Calculated properties

2H-tungsten diselenide; r2SCAN+D3(BJ); minimum optical phonon frequency ω_min at the Γ point (imaginary modes negative): 22.66 1/cm; direction-averaged lattice contribution to the thermal conductivity at 300 K: 39.51 W m⁻¹ K⁻¹; κ_L (⊥ c, 300 K): 57.81 W m⁻¹ K⁻¹; lattice thermal conductivity in the c direction at 300 K: 2.905 W m⁻¹ K⁻¹; Tr(κ_L)/3 at 300 K with zero isotopic mass variance: 42.59 W m⁻¹ K⁻¹; vs measured: thermal conductivity = 2.45 W/(m K) (along c, 295 K, time-domain thermoreflectance), thermal conductivity = 40 W/(m K) (in the basal plane, 295 K, time-domain thermoreflectance), thermal conductivity = 2 W/(m K) (along c, bulk)